Simulation summary

compound; space group; case; observed; theory; remark; result
pyrochlore-type In2Si2O7; -; 6 GPa; -; HSE03; -; computed smallest direct gap 4.138 eV
F1 Na1 Nb4 O5; P4/mmm; -; -; SevenNet-l3i5 (machine-learned potential); -; bulk modulus 148 GPa
O6 Pb1 Sb2; P-31m; -; -; DFT-r2SCAN; without LO-TO splitting; top optical phonon 659 cm-1
O3 P4 S3; C2; -; -; PBE+D3; -; volume 19.3 Å³/atom
Al2 Fe1 La3 O9; P4/mmm; +2.4% (001) biaxial strain; -; DFT-PBEsol; -; volume 11.1 Å³/atom
N3 Ti2 Zr1; P-3m1; -; -; DFT-PBEsol; -; "lattice constant a 3.060 Å; lattice constant c 7.492 Å; density 6.258 g/cm³; mean distance to the nearest neighbour 2.145 Å"
Ca1 O6 Ru2 Sr1; Imm2; -; -; DFT-PBEsol; -; volume 11.6 Å³/atom
ScAl3O6; R3; -; -; DFT-PBEsol; -; computed band gap 5.13 eV
Ag3 Ti5; Amm2; -; -; DFT-PBEsol; -; "density 7.110 g/cm³; mean distance to the nearest neighbour 2.741 Å; lattice constant a 3.104 Å; lattice constant b 6.656 Å; lattice constant c 12.73 Å; mean distance from the Ti site to its 12 nearest neighbours 2.891 Å"
Al1 Ga2 In1 O6; R3; uniaxial [11-20] strain of -3%; -; DFT-PBE; doubtful; hole mass (harmonic mean over directions) 1.473 m_e
Fe1 Mg1 O3; R-3; -; -; DFT-PBEsol; -; volume 9.4 Å³/atom
Hg3 S1 Te2; P3m1; +1.5% [0001] uniaxial strain, lateral dimensions fixed; -; MS2; -; computed band gap 0.00 eV
Al1 Bi1 O3; R-3; -1.2% (0001) biaxial strain; -; MACE-MPA-0+D3(BJ) (machine-learned potential); -; volume 14.0 Å³/atom
As1 Co1; P63/mmc; -; -; DFT (LDA); -; "density of states within about 0.2 eV of the Fermi level 0.600 states/eV per atom; mean Fermi velocity 5.008 10⁵ m/s"
SrNbO3; Pm-3m; -; SrNbO3 (Pnma): volume 13.07 Å³/atom (diffraction); DFT-PBEsol; -; volume 13.0 Å³/atom
W3MoTe8; Pm; at 8 GPa; -; DFT (LDA); -; computed band gap 0.00 eV
Cr1 Mo1 N2; P3m1; uniaxial [1-100] strain of -1%; -; TPSS; -; "density of states within about 0.4 eV of the Fermi level 0.519 states/eV per atom; energy relative to the unstrained cell 1.184 meV/atom; uniaxial stress, positive in tension -4.615 GPa"
Ni1 Si4 W1; R-3m; 2.5 GPa; -; vdW-DF; doubtful; density of states within about 0.2 eV of the Fermi level 0.199 states/eV per atom
F1 Na1; F-43m; -; "F1 Na1 (Fm-3m): Young's modulus 79.01 GPa (single crystal), Poisson's ratio 0.234 (298.15 K); F1 Na1 (cubic, Fm-3m): shear modulus 31 GPa (polycrystal, 293 K)"; PET-MAD-S 1.6 (machine-learned potential); -; "shear modulus (Hill average) 6.56 GPa; Young's modulus (Hill average) 18.57 GPa; energy relative to the rocksalt structure 139.3 meV/atom; Poisson's ratio (Hill average) 0.415"
Nb5 Si3; I4/mcm; -; -; LDA (VWN); -; density of states within about 0.4 eV of the Fermi level 0.435 states/eV per atom
Mo2 Se1 Te3; -; two-dimensional (2D) nanosheet, -0.5% in-plane uniaxial strain perpendicular to the shortest lattice vector; -; DFT-HSE06; doubtful; ionization energy 5.15 eV
Au1 Pt1 Sn2; P-3m1; -; -; DFT-PBE; -; bulk modulus 94 GPa
Li2CoCl4; Cmmm; -4.5% biaxial strain in the (001) plane, other dimensions held; -; DFT-PBE; -; "mean distance to the nearest neighbour 2.427 Å; shortest distance from Co to its first shell of neighbours 2.400 Å; longest distance from Co to its first shell of neighbours 2.444 Å"
C1 N1 Ti2; R-3m; uniaxial [1-100] strain of +2.4%; -; GFN1-xTB (tight binding); -; volume 9.6 Å³/atom